Calculated properties

DFT-r2SCAN run on orthorhombic K₂MgH₃F (space group Immm, No. 71), -1% biaxial strain in the (001) plane (remark: without LO-TO splitting) finished: highest phonon wavenumber at q = 0 (without LO–TO splitting) = 1276 cm-1
DFT-r2SCAN run on monoclinic BaBiO₃ (space group C2/m, No. 12), -2% biaxial strain in the (001) plane (remark: without LO-TO splitting) finished: highest phonon wavenumber at q = 0 (without LO–TO splitting) = 538 cm-1; vs expt.: unstrained BaBiO3 (breathing-distorted perovskite, C2/m): highest zone-centre phonon = 565 cm⁻¹ (Raman scattering)
DFT-PBEsol run on L12 Ni₃Ge (remark: without LO-TO splitting) finished: highest phonon wavenumber at q = 0 (without LO–TO splitting) = 299 cm-1
DFT-r2SCAN run on rhombohedral In₃Al₂N₂As₃ (space group R3m, No. 160) (remark: without LO-TO splitting) finished: highest phonon wavenumber at q = 0 (without LO–TO splitting) = 695 cm-1
PET-OMat-S (machine-learned potential) run on V2IrC (space group R3m), +0.5% uniaxial strain along [11-20] (remark: without LO-TO splitting) finished: highest phonon wavenumber at q = 0 (without LO–TO splitting) = 725 cm-1
DFT-HSE06 run on defect chalcopyrite MnGa₂S₄, -1.5% biaxial strain in the (001) plane (remark: without LO-TO splitting) finished: highest phonon wavenumber at q = 0 (without LO–TO splitting) = 363 cm-1
DFT-PBEsol run on rhombohedral In₂Ga₃P₃As₂ (space group R3m, No. 160), +0.5% biaxial strain in the (11-20) plane (remark: without LO-TO splitting) finished: highest phonon wavenumber at q = 0 (without LO–TO splitting) = 357 cm-1
DFT-PBEsol run on monoclinic PbO₂ (space group C2/m, No. 12), +3% uniaxial strain along [010], other dimensions held (remark: without LO-TO splitting) finished: highest phonon wavenumber at q = 0 (without LO–TO splitting) = 584 cm-1; vs expt.: unstrained PbO2 (P42/mnm): highest zone-centre phonon = 653 cm⁻¹ (Raman)
DFT-HSE06 run on FeSi-type RuSi (space group P2₁3, No. 198), +0.5% uniaxial strain along [110] (remark: without LO-TO splitting) finished: highest phonon wavenumber at q = 0 (without LO–TO splitting) = 459 cm-1
optPBE-vdW run on hcp Cd (remark: without LO-TO splitting) finished: highest phonon wavenumber at q = 0 (without LO–TO splitting) = 90 cm-1
DFT-PBEsol run on monoclinic LiNb₃O₈ (space group Cm, No. 8), at 8 GPa (remark: without LO-TO splitting) finished: highest phonon wavenumber at q = 0 (without LO–TO splitting) = 986 cm-1
DFT-r2SCAN run on tetragonal LiNi₂P₂ (space group I4/mmm, No. 139), +4.5% biaxial strain in the (001) plane, other dimensions held (remark: without LO-TO splitting) finished: highest phonon wavenumber at q = 0 (without LO–TO splitting) = 390 cm-1
DFT-r2SCAN run on tetragonal Ta₃Cu₂ (space group I4/mmm, No. 139) (remark: without LO-TO splitting) finished: highest phonon wavenumber at q = 0 (without LO–TO splitting) = 203 cm-1
DFT-PBEsol run on Mg4ScAg (space group P4/mmm) (remark: without LO-TO splitting) finished: highest phonon wavenumber at q = 0 (without LO–TO splitting) = 249 cm-1
HSE06+D3(BJ) run on rhombohedral Sc₂SiGeSe₆ (space group R3, No. 146), -1.5% biaxial strain in the (0001) plane (remark: without LO-TO splitting) finished: highest phonon wavenumber at q = 0 (without LO–TO splitting) = 483 cm-1
DFT-HSE06 run on tetragonal Ba₃PdO₄ (space group I4/mmm, No. 139) (remark: without LO-TO splitting) finished: highest phonon wavenumber at q = 0 (without LO–TO splitting) = 604 cm-1